First-principles data

compound	space group	system	expt.	theory	remark	result
Y2CuAgSe4	C2/m	C2/m order with 0% unlike pairs	-	B3PW91	-	calculated VBM–CBM gap 2.47 eV
Sr₄Mg₄Ga₃Sn	#6	-	-	DFT (r2SCAN)	-	average volume per atom 27.9 A^3/atom
C16H16N2Te4	P-1	-	-	DFT (r2SCAN)	doubtful	relative permittivity ε_r (electronic contribution, averaged over directions) 5.547; n_∞ (orientational average) 2.355
Pt2S2SeTe	P21/m	-	-	DFT (PBEsol)	-	density of states N(E) averaged over approximately E_F ± 0.4 eV 0.285 states/eV per atom
calcium ferrite-type CaAl2O4	Pnma	-3% biaxial strain in the (001) plane	unstrained CaAl2O4 (P21/c): volume 12.76 Å³/atom (diffraction)	PET-OMat-S (machine-learned potential)	-	average volume per atom 9.3 A^3/atom
scheelite-type NaO₄I	-	under biaxial strain of -0.5% in the (001) plane	unstrained NaO4I (I41/a): volume 14.18 Å³/atom (diffraction)	DFT (LDA)	-	average volume per atom 12.9 A^3/atom
Rb2FeF5	P4/mmm	-	-	hybrid DFT (HSE06)	-	length of lattice vector a 6.308 Å; c lattice constant 3.966 Å; calculated density 3.386 g/cm^3; ⟨d_NN⟩ 2.195 Å
zinc-blende magnesium telluride	-	-4.5% [111] uniaxial strain	-	mBJ	-	median photon energy hν for optical transitions 5.754 eV
HfSTe	#166	-	-	rMS-RPBEl	doubtful: it includes the strain energy of another functional's geometry	E_form -1.16 eV atom⁻¹
Nb₃Pd	#223	-	-	DFT (PBEsol)	-	Poisson's ratio from the Hill-averaged bulk and shear moduli 0.333; longitudinal sound velocity v_l (polycrystalline) 5.662 km s⁻¹; transverse wave speed c_T in a polycrystalline solid 2.835 km s⁻¹; Debye temperature (elastic) 368.8 K
Ca₃Cu₂Hg₂P₄	#164	-	-	DFT (r2SCAN)	-	C33 90.60 GPa; C44 21.47 GPa; Poisson's ratio from the Hill-averaged bulk and shear moduli 0.277; longitudinal sound velocity v_l (polycrystalline) 4.450 km s⁻¹; transverse wave speed c_T in a polycrystalline solid 2.470 km s⁻¹; Debye temperature (elastic) 300.2 K
YScPt₂	#123	-	-	DFT (PBEsol)	-	E_form -1.17 eV atom⁻¹
LaVS4	I41/a	-	-	DFT (r2SCAN)	-	Debye temperature (elastic) 252.6 K
Cs2VF2I4	I4/mmm	-	-	DFT (r2SCAN)	-	calculated density 3.907 g/cm^3; ⟨d_NN⟩ 2.703 Å; length of lattice vector a 8.359 Å; c lattice constant 10.49 Å; average distance from the V site to its 2 nearest neighbors 1.767 Å
hexagonal close-packed aluminium	-	-1.6% [0001] uniaxial strain	-	HSE12s	-	density of states N(E) averaged over approximately E_F ± 0.2 eV 0.361 states/eV per atom; avg. Fermi velocity v_F 16.63 10⁵ m/s
sodium tetrahydridoborate (NaBH₄)	#63	-	NaBH4 (Fm-3m): formation enthalpy -43.82 kcal/mol (298 K)	PET-MAD-S 1.6 (machine-learned potential)	-	E_form -0.33 eV atom⁻¹
C₆H₈Cl₆Cu₂N₄	#2	under biaxial strain of -2.4% in the (001) plane	-	HSE06+D3(BJ)	not the ground state	magnetic moment 0.08 Bohr magnetons per atom
Ge3H12AlN	R3m	-	-	rVV10	-	calculated smallest direct gap 4.043 eV
C4H5N3O2	P1	at 1.5 GPa	-	r2SCAN+D3(BJ)	-	longest center-to-vertex distance in the H coordination polyhedron 1.087 Å; ΔV/V -7.727 %
Sc₂SbTe	#59	-	-	DFT (PBEsol)	-	calculated VBM–CBM gap 0.00 eV
CuScS2	I-42d	-	CuScS2 (P3m1): volume 18.40 Å³/atom (diffraction)	DFT (PBEsol)	-	average volume per atom 20.3 A^3/atom
BaRh₃Pb₂	#191	-	-	PET-OMAD-S (machine-learned potential)	-	minimum optical phonon frequency ω_min at the Γ point (imaginary modes negative) -26.85 cm^-1
FrRb₂SbTe₄	#121	-	-	hybrid DFT (HSE06)	-	calculated smallest direct gap 1.597 eV; orientationally averaged effective hole mass (harmonic average) 1.203 m_0
Li₂CaZrAs₄	#99	under biaxial strain of +1.5% in the (110) plane	-	DFT (r2SCAN)	-	average volume per atom 19.5 A^3/atom